stillwellite-type SrBPO5 (P3221): calculated and measured properties

Volume
- calculated, mBEEF: 11.8 Å³/atom
- calculated, MACE-MPA-0 (machine-learned potential): 12 Å³/atom
- calculated, GGA-PBEsol: 11.55 Å³/atom
- calculated, LDA: 11.17 Å³/atom
- calculated, r²SCAN: 11.6 Å³/atom
- calculated, HSE: 11.66 Å³/atom
- measured: 11.75 Å³/atom (diffraction)
- measured: 11.54 Å³/atom (diffraction)

Lattice constant a
- calculated, r²SCAN: 6.86 Å
- calculated, HSE: 6.875 Å
- measured: 6.885 Å
- measured: 6.849 Å (diffraction)

Lattice constant c
- calculated, HSE: 6.836 Å
- calculated, r²SCAN: 6.83 Å
- measured: 6.816 Å (diffraction)
- measured: 6.87 Å (diffraction)